Computed values

CoNiSi4 (space group P4/mmm)
functional: DFT (r2SCAN)
bulk modulus: 189 GPa

Sc4Pd7Ge6 (space group Im-3m)
functional: DFT (r2SCAN)
D_calc: 8.00 g cm⁻³
energy relative to the most stable decomposition products: 21 meV/atom
cohesive energy of the solid: 4.81 eV atom⁻¹
DOS at EF: 0.54 per eV per atom

MgTiVO4 (space group Imma)
functional: r2SCAN+U
volume: 11 A^3/atom

Tl2NiMn2O6 (space group R-3)
functional: hybrid DFT (HSE06)
volume: 18 A^3/atom

Hg3Bi4Sb2(1 3 0) (space group C2/m)
functional: r2SCAN+rVV10
electron work function: 4.1 eV

boron thiophosphate (space group I222)
functional: the RPA on the volume (on r2SCAN's orbitals)
V0 (RPA): 21.73 A^3/atom
experiment: volume = 22.15 Å³/atom (diffraction)

Sr3Cu2Fe2O5S2 (space group I4/mmm)
functional: DFT (r2SCAN)
rigidity modulus: 53 GPa
Young's modulus (Y): 137 GPa

WC-type ZrSe (space group P-6m2)
functional: r2SCAN+rVV10
D_calc: 7.09 g cm⁻³
energy relative to the most stable decomposition products: -154 meV/atom
cohesive energy of the solid: 5.93 eV atom⁻¹
DOS at EF: 0.08 per eV per atom

(C4H6O4)(CH4ON2) (space group P-1)
functional: diffusion Monte Carlo on cohesion (with LDA's fixed nodes)
DMC atomization energy per atom: 4.52 eV atom⁻¹

B2 MnZn (space group Pm-3m)
functional: DFT (r2SCAN)
noncollinear (NCL) energy gain ΔE vs. the lowest collinear (CL) state: 65.6 meV per magnetic atom
stabilisation energy of non-collinear magnetic order at fixed crystal structure: 58.6 meV per magnetic atom
energy gain of noncoplanar order over the lowest coplanar or collinear state: 0.0 meV per magnetic atom
energy gain of the lowest magnetic state found (collinear or noncollinear) over the trial's own order: 65.6 meV per magnetic atom
angle between the nearest non-collinear spins: 104 °
net magnetisation per magnetic atom with non-collinear spins allowed: 2.29 μ_B

Fe8Co2Cu(4 0 -3) (space group C2/m)
functional: DFT (r2SCAN)
electron work function: 4.8 eV

silver aluminum telluride (space group I-42d)
functional: r2SCAN+rVV10
enthalpy of formation: -0.4 eV atom⁻¹

triclinic nickel metavanadate
functional: r2SCAN+U+rVV10
rigidity modulus: 64 GPa
Young's modulus (Y): 162 GPa

MnNiSi2 (space group P21), (010) surface
functional: DFT (r2SCAN)
E_surf: 1.7 J m⁻²

Mn5Co6Ga (space group P-3m1), (01-12) surface
functional: DFT (r2SCAN)
E_surf: 2.5 J m⁻²

TiTa8(3 0 1) (space group I4/mmm)
functional: DFT (r2SCAN)
E_surf: 2.5 J m⁻²